Computed values

crystal & space group & measured & functional & remark & formation energy per atom [eV per atom] \\
\hline
HgHf2I2Br2 & C2/m & - & r2SCAN+rVV10 & doubtful: it includes the strain energy of another functional's geometry & -1.07 \\
ZrN & P-62m & ZrN (Fm-3m): formation enthalpy = -372 kJ/mol, or -1.928 eV/atom (298 K) & DFT (r2SCAN) & - & -1.63 \\
ZnAu2SiSe2S2 & C2 & - & hybrid DFT (HSE06) & doubtful: it relaxed to a cell whose proportions differ from the given one's by over 8% & -0.40 \\
SrCo2Sn2 & I4/mmm & - & hybrid DFT (HSE06) & - & 0.04 \\
In2YbSb2 & P-3m1 & - & hybrid DFT (HSE06) & - & -0.31 \\
Bi2HgInAs2 & Pm & - & hybrid DFT (HSE06) & - & 0.06 \\
Ta2Se5 & C2/m & - & rSCAN & doubtful: it includes the strain energy of another functional's geometry & -0.55 \\
CuLi3 & Pmm2 & - & SOGGA & - & 0.08 \\